Computed values

Formula & Symmetry & System & measured & Method & Remark & Result \\
\hline
In$_2$GaAl$_3$P$_6$ & Cm, #8 & - & - & GFN1-xTB (tight binding) & - & speed of sound (longitudinal, polycrystalline) 5.776 km/s; S-wave velocity of the polycrystalline material 3.106 km/s; Θ$_D$ (elastic) 362.8 K \\
ordered Si$_{2.5}$Ge$_{0.5}$C & I$\bar{4}$2m, #121 & - & - & LDA & - & average DOS within approximately ±0.4 eV of the Fermi level 0.147 states/eV per atom; enthalpy of mixing ΔH$_{mix}$ from the P$\bar{4}$m2 end members Ge$_3$C and Si$_3$C -26.38 meV/atom \\
Fe$_2$CoNi & P4/mmm, #123 & - & - & PBEsol & doubtful: it includes the strain energy of another functional's geometry & E$_{form}$ 0.0 eV atom⁻¹ \\
hcp Ni & P6$_3$/mmc, #194 & (0001) surface, 10.0 Å film & Ni (Fm-3m): work function = 5.01 eV (outgassed surface, photoelectric threshold) & r2SCAN & - & E$_{vac}$ − E$_F$ 5.0 eV \\
ordered CdS$_{0.5}$Se$_{0.5}$ & P3m1, #156 & Te at the Se position (TeSe) (site 1 of 3), 1 in 9 & - & r2SCAN & - & energy of substitution 0.6 eV \\
RuPd$_2$NiGe$_2$ & P4/nmm, #129 & (100) surface, 5.5 Å film & - & PBEsol & - & average DOS within approximately ±0.2 eV of the Fermi level 0.601 states/eV per atom \\
CrPtSe4 & P-3m1 & Br substituting for Se (next to 3 Cr), 1 in 16 & - & rev-vdW-DF2 & - & energy of substitution -0.7 eV \\
orthorhombic PtSi & Pnma, #62 & - & a = 5.595, b = 3.603, c = 5.932 Å (diffraction, on the paper's own axes), density = 12.4 g/cm³ (orthorhombic, 298 K) & PBE & - & cell parameter a 5.661 Å; lattice constant b 3.635 Å; lattice constant c 5.995 Å; crystallographic density D$_x$ 12.02 g/cc; average nearest-neighbor distance 2.443 Å; shortest interatomic distance 2.443 Å \\